{"compound": "As2 In3 P1", "space_group": "P3m1", "method": "PET-MAD-S 1.6 (machine-learned potential)", "enthalpy of formation [eV per atom]": -0.4}
{"compound": "Bi1 Ge2 Sb3 Se8", "space_group": "Cm", "method": "rev-vdW-DF2", "atomic volume [Å3/atom]": 25}
{"compound": "Co2 Mg9 Tm1", "space_group": "P6/mmm", "method": "GGA-PBE", "lattice parameter along the a axis [angstrom]": 9.332, "c [angstrom]": 3.246}
{"compound": "Ni2 Si2 Y1", "space_group": "I4/mmm", "method": "GGA-PBEsol", "lattice parameter along the a axis [angstrom]": 3.929, "c [angstrom]": 9.436, "density ρ [g/cm³]": 5.984, "average nearest-neighbor distance [angstrom]": 2.429, "lab value": "a = 3.959, c = 9.55 Å (diffraction)"}
{"compound": "ordered Sc0.5Al0.5N", "space_group": "Pna21", "system": "under biaxial strain of -1.5% in the (100) plane", "method": "HSE", "calculated direct gap E_g,dir [eV]": 3.604}
{"compound": "ordered Sr0.5Ca0.5SnO3", "space_group": "P4/mmm", "method": "PW91", "remark": "doubtful", "hole conductivity effective mass (directional harmonic mean) [m₀]": 1.002}
{"compound": "ordered W0.5Mo0.5", "space_group": "Cmmm", "system": "under biaxial strain of -1.2% in the (001) plane", "method": "RPBE", "remark": "doubtful", "strain energy E_s [meV per atom]": 7.375}
{"compound": "Pr2Ni3Ga7Si2", "space_group": "Cmcm", "method": "GGA-PBE", "enthalpy of formation [eV per atom]": -0.4}
{"compound": "Li4WO4", "space_group": "I4/m", "method": "PET-OMat-S (machine-learned potential)", "shear modulus (VRH average) [GPa]": 32.91, "Young's modulus E in the Hill approximation [GPa]": 86.47, "C11 [GPa]": 120.2, "C12 [GPa]": 62.81, "C13 [GPa]": 59.41, "C33 [GPa]": 98.03}
{"compound": "Co1 Ni3 Si8", "space_group": "Pm-3m", "system": "+1% equibiaxial strain in (001), other strain components zero", "method": "GGA-PBE", "strain energy E_s [meV per atom]": 2.713, "average in-plane stress (tensile positive) [GPa]": 3.284}
{"compound": "MoSSe", "space_group": "P-3m1", "method": "PET-MAD-S 1.6+D3(BJ) (machine-learned potential)", "C44 [GPa]": 9.19, "VRH Poisson's ratio": 0.223}
{"compound": "AlB2-type ZrB2", "method": "revPBE", "mean density of states in a window of roughly ±0.2 eV centred on E_F [states/eV per atom]": 0.099}
{"compound": "O2 Sn1 Zn1", "space_group": "R3m", "method": "GGA-PBEsol", "enthalpy of formation [eV per atom]": -1.2}
{"compound": "Se8 Ta1 Zr3", "space_group": "P2/m", "method": "PBE+D3(BJ)", "remark": "doubtful: the average over energy may be far from the value at the Fermi level itself, and can even change the other way", "mean density of states in a window of roughly ±0.4 eV centred on E_F [states/eV per atom]": 0.297}
{"compound": "F1 H1 V2", "space_group": "P-4m2", "method": "GGA-PBE", "mean density of states in a window of roughly ±0.2 eV centred on E_F [states/eV per atom]": 0.757, "mean carrier speed at the Fermi energy [10⁵ m/s]": 2.102, "spin polarization near E_F [%]": 24.34}
{"compound": "4H-ZnS", "space_group": "P63mc", "system": "under biaxial strain of +1.6% in the (0001) plane", "method": "GGA-PBEsol", "remark": "without LO-TO splitting", "highest Γ-point phonon frequency [cm⁻¹]": 331, "lab value": "unstrained ZnS (F-43m): highest zone-centre phonon 277.5 cm⁻¹ (16 K, Raman scattering)"}
{"compound": "ordered Ta0.25Nb0.75O2", "space_group": "C2/m", "system": "uniaxial strain ∥ [100]: +1%", "method": "MACE-MPA-0 (machine-learned potential)", "atomic volume [Å3/atom]": 12}
{"compound": "VMoN2", "space_group": "P-3m1", "method": "CHGNet 0.3.0 (machine-learned potential)", "lowest ω_opt(Γ) (< 0 if imaginary) [cm⁻¹]": 69.37}
{"compound": "Cd1 Mo1 O6 Te1", "system": "sheet", "method": "r²SCAN", "hole conductivity effective mass (directional harmonic mean) [m₀]": 3.622}
{"compound": "Hf1 N2 W1", "space_group": "Ama2", "method": "PET-MAD-S 1.6 (machine-learned potential)", "enthalpy of formation [eV per atom]": -1.1}
{"compound": "rhombohedral MoS2", "method": "DFT-LDA", "atomic volume [Å3/atom]": 17, "lab value": "volume 17.73 Å³/atom (diffraction)"}
{"compound": "C3 Ge2 Si4 Sn1", "space_group": "P3m1", "method": "DFT-LDA", "mean density of states in a window of roughly ±0.2 eV centred on E_F [states/eV per atom]": 0.219}
{"compound": "Co3 Ge2 Ni5 Si2", "space_group": "P3m1", "method": "r²SCAN", "atomic volume [Å3/atom]": 11}
{"compound": "In1 O4 V1", "space_group": "I41/a", "method": "GGA-PBEsol", "conduction-band effective mass [m₀]": 1.11}